mBEEF run on InGa2AlSe6 (space group C2/c) finished: calculated smallest direct gap = 0.746 eV
HSEsol+SOC run on Br2CY2 (space group No. 166), free-standing 2D crystal, 2 layers finished: calculated smallest direct gap = 1.630 eV, hole effective mass mh* harmonically averaged over directions = 0.689 m0
TASK run on LaO2TeY (space group No. 107), (100) surface plane, 4.0 Å film finished: calculated smallest direct gap = 3.343 eV
DFT (r2SCAN) run on YInO3 (yttrium indium oxide) (space group No. 62), (100) surface plane, 11.6 Å film finished: calculated smallest direct gap = 2.492 eV
HSEsol run on O4PtSn (space group No. 65), (100) surface plane, 16.3 Å film finished: calculated smallest direct gap = 1.078 eV
HSE06+D3(BJ) run on InSbSSe2 (space group P3m1) finished: calculated smallest direct gap = 0.907 eV, hole effective mass mh* harmonically averaged over directions = 0.514 m0
HISS run on S7Se3Sn3Zr2 (space group No. 8) finished: calculated smallest direct gap = 2.089 eV
hybrid DFT (HSE06) run on Pb2SSe (space group P4/nmm), (110) surface, 12.3 Å film finished: calculated smallest direct gap = 1.904 eV; vs observed: bulk PbS0.5Se0.5 (alloy, Fm-3m): band gap 0.33 eV (300 K)
AM05 run on ordered GaP0.75Sb0.25 (space group No. 8) finished: calculated smallest direct gap = 0.376 eV
vdW-DF-cx run on WMo2S5Te (space group Cm), sheet, 3 layers (remark: doubtful: the gap is so narrow that the bands may be crossed or inverted) finished: calculated smallest direct gap = 0.258 eV
HISS run on Tl2HgSe2 (space group Pbam) finished: calculated smallest direct gap = 1.657 eV
DFT (r2SCAN) run on Ba3Sc2Bi4 (space group C2/m), (010) surface, 9.9 Å film finished: calculated smallest direct gap = 0.644 eV
hybrid DFT (HSE06) run on LiGaSi2O6 (space group C2/c), (001) surface, 5.0 Å film finished: calculated smallest direct gap = 3.610 eV
r²SCAN+D4 run on As2Ga2InSb (space group No. 8), (010) surface plane, 8.4 Å film finished: calculated smallest direct gap = 1.267 eV
hybrid DFT (HSE06) run on ClIRb (space group No. 2), (100) surface plane, 4.6 Å film finished: calculated smallest direct gap = 3.041 eV
DFT-LDA run on ordered Mg0.5Zn0.5SiO3 (space group No. 15) finished: calculated smallest direct gap = 4.319 eV
HISS run on MgCd2ZnS4 (space group R3m), (11-20) surface, 6.0 Å film finished: calculated smallest direct gap = 3.656 eV
hybrid DFT (HSE06) run on CdZn2SSe2 (space group I-4m2) finished: calculated smallest direct gap = 2.101 eV
hybrid DFT (HSE06) run on ScGeBiTe4 (space group R3m) finished: calculated smallest direct gap = 1.105 eV, hole effective mass mh* harmonically averaged over directions = 0.206 m0
GW (G0W0@r²SCAN) run on ordered GaTe0.5Se0.5 (space group No. 186) finished: calculated smallest direct gap = 1.575 eV; vs observed: GaTe0.5Se0.5 (alloy, monoclinic, C2/m): band gap 1.8 eV (nanostructure, photoluminescence)
HSE06@PBE run on rutile HfO2 (space group P42/mnm), (001) surface, 9.6 Å film finished: calculated smallest direct gap = 5.556 eV; vs observed: bulk HfO2 (phase not stated): smallest direct gap 5.9 eV
HISS run on AsCuSr, slab model of the (11-20) surface, about 8 Å thick (on the ordered crystal's own axes), with Sb for the outermost As finished: calculated smallest direct gap = 0.438 eV
hybrid DFT (HSE06) run on AlAuTi (space group No. 216) finished: calculated smallest direct gap = 1.249 eV, hole effective mass mh* harmonically averaged over directions = 1.478 m0
hybrid DFT (HSE06) run on Al2As3In (space group No. 31), (100) surface plane, 12.3 Å film finished: calculated smallest direct gap = 1.946 eV